Simulation summary

| formula | space group | system | method | remark | result | observed |
|---|---|---|---|---|---|---|
| Sr2TiSnO6 | I4/m | -0.75% uniaxial strain along [001] | GGA-PBEsol | doubtful | hole mass (harmonic mean over directions) 1.711 m_e | - |
| CsRbPb2Br6 | P4/mmm | - | GGA-PBE | - | hole mass (harmonic mean over directions) 0.153 m_e | - |
| Na2Li2Se3O | P3m1 | - | r2SCAN+D4 | - | hole mass (harmonic mean over directions) 0.797 m_e | - |
| Li2GaAlTe4 | I-4 | - | GGA-PBE | - | hole mass (harmonic mean over directions) 0.384 m_e | - |
| LaYAl2O6 | P4/mmm | - | MS2 | doubtful | hole mass (harmonic mean over directions) 0.848 m_e | - |
| cubic perovskite lead titanium oxide | - | - | vdW-DF-C09 | - | hole mass (harmonic mean over directions) 0.423 m_e | - |
| Al6PAs3Sb2 | Pmm2 | - | r2SCAN meta-GGA | doubtful | hole mass (harmonic mean over directions) 0.306 m_e | - |
| GaAl2AsSb2 | Cm | - | DFT-LDA | - | hole mass (harmonic mean over directions) 0.152 m_e; shear modulus (Hill average) 35.99 GPa; Young's modulus (Hill average) 90.34 GPa; Poisson's ratio (Hill average) 0.255; Vickers hardness (empirical estimate) 5.434 GPa | - |
| cubic caesium lead bromide | - | +1.5% uniaxial strain along [110] | DFT-LDA | - | hole mass (harmonic mean over directions) 0.137 m_e | unstrained CsPbBr3 (Pnma): hole mass = 0.24 m_e (single crystal, angle-resolved photoelectron spectroscopy) |
| Pb2ZrGeN4 | Cm | -2% biaxial strain in the (100) plane | GGA-PBEsol | - | hole mass (harmonic mean over directions) 0.701 m_e; energy relative to the unstrained cell 6.373 meV/atom; mean in-plane stress, positive in tension -3.041 GPa | - |
| SnSi2O6 | C2 | on the lattice of GeSi2O6 | PBEsol+D3(BJ) | doubtful | hole mass (harmonic mean over directions) 2.381 m_e | - |
| PbSnS2 | R3m | - | GGA-PBE | - | hole mass (harmonic mean over directions) 0.597 m_e | - |
| LuAgV4O12 | P-1 | - | PBEsol+U | doubtful | hole mass (harmonic mean over directions) 6.155 m_e | - |
| NaAgCuF4 | Pc | +6.75% shear strain between [010] and [001] | PBEsol+U | doubtful | hole mass (harmonic mean over directions) 7.418 m_e | - |
| Ba2OTe | P3m1 | - | PBEsol+D3 | doubtful | hole mass (harmonic mean over directions) 0.999 m_e | - |
| K6ZnTe4 | P6_3mc | -1% biaxial strain in the (0001) plane | GGA-PBE | - | hole mass (harmonic mean over directions) 0.841 m_e; energy relative to the unstrained cell 0.796 meV/atom; mean in-plane stress, positive in tension -0.301 GPa | - |
| CePbGa2O6 | R32 | - | GGA-PBE | - | hole mass (harmonic mean over directions) 1.861 m_e | - |
| CsSnClIBr | P4/mmm | +2.4% uniaxial strain along [100], other dimensions held | r2SCAN meta-GGA | - | hole mass (harmonic mean over directions) 0.059 m_e; uniaxial stress, positive in tension 0.987 GPa | - |
| ScGaAl2N4 | Pm | -0.8% biaxial strain in the (001) plane | mBJ | doubtful | hole mass (harmonic mean over directions) 1.657 m_e | - |
| PbCdS2 | P3m1 | at 1.5 GPa | GLLB-SC | doubtful | hole mass (harmonic mean over directions) 0.824 m_e | - |
| ScInO3 | R3c | on the lattice of ScBiO3 | mBJ | doubtful | hole mass (harmonic mean over directions) 3.550 m_e | - |
| B2 potassium iodide | - | +2.4% biaxial strain in the (110) plane | rSCAN | - | hole mass (harmonic mean over directions) 0.861 m_e | - |
| lithium digermanate | Ccc2 | - | GGA-PBEsol | doubtful | hole mass (harmonic mean over directions) 3.140 m_e | - |
| ordered In0.4Ga0.6P | R3m | - | GGA-PBE | - | hole mass (harmonic mean over directions) 0.186 m_e | - |